Computed values

PET-OMat-S (machine-learned potential) predicts that Co₂NiPt₂ (space group Amm2, no. 38) has an enthalpy of formation of -0.1 eV/atom.
optPBE-vdW predicts that the (10-10) surface of Sc2Rh4ZnSn (space group R-3m) (5.1 Å film) has a density of states within about 0.2 eV of the Fermi energy of 0.560 states/eV per atom.
r2SCAN meta-GGA gives orthorhombic iron disulfide a volume of 13 Å³/atom. As measured, it has a volume of 13.61 Å³/atom (diffraction).
PET-MAD-S 1.6 (machine-learned potential) predicts that BaSrSn2F12 (space group R-3m) has a volume of 14 Å³/atom.
HSE06 hybrid DFT gives ZrPdSn(112̄0) (space group P6₃/mmc, no. 194) (slab thickness = 9.3 Å) a density of states within about 0.2 eV of the Fermi energy of 0.588 states/eV per atom.
HSE06 hybrid DFT predicts that Ba_La in LaAuBi₂ (space group P4/nmm, no. 129) (1 out of 8) has a density of states within about 0.4 eV of the Fermi energy of 0.326 states/eV per atom.
MS-B86bl predicts that Ru substituting for Fe in WFeCo2 (space group P4/mmm) (1 in 8) has a density of states within about 0.4 eV of the Fermi energy of 0.679 states/eV per atom.
MACE-MPA-0 (machine-learned potential) gives Cs₂PdH₄(100) (space group P4₂/mnm, no. 136) (slab thickness = 9.2 Å) a surface energy σ of 0.3 J/m^2.
HSE06 hybrid DFT predicts that Ti₆C₅O (space group C2/m, no. 12) (remark: doubtful: it includes the strain energy of another functional's geometry) has an enthalpy of formation of -1.4 eV/atom.
rVV10 gives a sheet of AlPSe3 (space group R3) (2 layers) (remark: doubtful) an EA of 4.4 eV.
r2SCAN meta-GGA predicts that Ca₅Pd₂(001) (space group C2/c, no. 15) (slab thickness = 7.6 Å) has an average nearest-neighbour interatomic distance of 2.867 Å, a slab thickness between the outermost nuclei of 6.285 Å and a minimum interatomic distance of 2.753 Å.
r2SCAN meta-GGA predicts that Zn_Au in Cs₃Au₂I (space group P4/mmm, no. 123) (with 25% zinc) (remark: doubtful: the moment doesn't fit the electron count, so bands are partly filled on this k-mesh) has a total magnetic moment per cell of 0.719 μB and a largest on-site spin moment of 0.049 μB.
HSE06 hybrid DFT gives PdAuAgIn (space group I4̄m2, no. 119) a calculated band gap E_g of 0.0 eV.
HSE06 hybrid DFT predicts that CsLaTe₂(112̄0) (space group R3̄m, no. 166) (slab thickness = 7.0 Å) has an average nearest-neighbour interatomic distance of 3.303 Å, a slab thickness between the outermost nuclei of 5.439 Å and a minimum interatomic distance of 3.063 Å.
r2SCAN+D3(BJ) predicts that Pt₂SSe₃ (space group P2₁/m, no. 11) has a density of states within about 0.4 eV of the Fermi energy of 0.152 states/eV per atom.
SevenNet-l3i5 (machine-learned potential) predicts that Ti₃Ir₂NiInAl₂(010) (space group Amm2, no. 38) (slab thickness = 6.2 Å) has a surface energy σ of 2.2 J/m^2.
BLYP predicts that Y2TeS (space group R3m) has a density of states within about 0.2 eV of the Fermi energy of 0.198 states/eV per atom and a mean magnitude of the group velocity on the Fermi surface of 3.025 10⁵ m/s.
MS1 gives CuAgB₂Se₄ (space group I4̄, no. 82) (remark: doubtful: the cell and its end members may not have kept one structure) a mixing energy relative to CuBSe₂ and AgBSe₂ in the I4̄2d structure of 24.28 meV per atom.
PET-OMAD-S (machine-learned potential) predicts that V5Ga3 (space group I-4m2) has a lowest zone-center optical phonon frequency (negative if imaginary) of 110.7 cm⁻¹.
r2SCAN meta-GGA gives SiGe₇ (space group Amm2, no. 38) a Γ-point frequency of the computational cell's topmost phonon branch of 401.8 cm⁻¹ and a ΔE_mix vs. I4/mmm Si and I4/mmm Ge of 5.742 meV per atom.
r2SCAN meta-GGA gives alpha-UB₂C(001) (slab thickness = 12.2 Å) a work function of 4.4 eV.
MACE-MPA-0 (machine-learned potential) gives the (100) surface of CuIrS2 (space group P2/m) (11.8 Å film) a surface energy σ of 0.9 J/m^2.
rVV10 predicts that SnAt₂ (space group P6₃mc, no. 186) has an enthalpy of formation of -0.6 eV/atom.
HSE06 hybrid DFT gives As substituting for S (site 5 of 8) in MgCd4Zn3S8 (space group P3m1) (1 in 24) (remark: doubtful: differences from other cells or methods may come from unequal k-meshes, smearings or other settings) a calculated largest E_g near the Fermi energy of 1.525 eV.
B3PW91 predicts that wolframite-type magnesium molybdate (space group P2/c, no. 13) has a calculated band gap E_g of 4.4 eV. When MgMoO4 (C2/m) is measured, the band gap is 4.97 eV (single crystal, optical absorption edge).
r2SCAN meta-GGA gives ScHf₅C₆ (space group C2/m, no. 12) a density of states within about 0.4 eV of the Fermi energy of 0.220 states/eV per atom.
DFT (PBEsol) predicts that Ru₄Rh₃Ni(112̄0) (space group P6̄m2, no. 187) (slab thickness = 6.7 Å) has a magnetic moment of 0.1 μB/atom.
r2SCAN+rVV10 predicts that P_Se (3-fold site) in PbCdSe₂ (space group R3m, no. 160) (1 out of 14) has a unit-cell edge length a of 4.210 Å, a cell parameter along the c axis of 23.18 Å, a ⟨d_NN⟩ (dopant site, 3-fold coordination) of 2.537 Å and an atomic volume change ΔΩ/Ω_0 of -0.574 %.
r2SCAN meta-GGA predicts that Ca_Sc (site 1 of 2) in cubic scandium oxide (space group Ia3̄, no. 206) (1 out of 16) has a substitution energy E_sub of 4.5 eV.
DFT-LDA gives Co₂AgAl₃ (space group P4/mmm, no. 123) a volume of 12 Å³/atom.
r2SCAN+SOC gives Sr₂Pt₂In(010) (space group C2/c, no. 15) (slab thickness = 5.9 Å) a work function of 2.9 eV.
r2SCAN meta-GGA gives neutral Sc_Al in ScV₂AlO₆ (space group R3, no. 146) (40-site supercell) a total magnetic moment per cell of 16 μB and a largest on-site spin moment of 1.677 μB.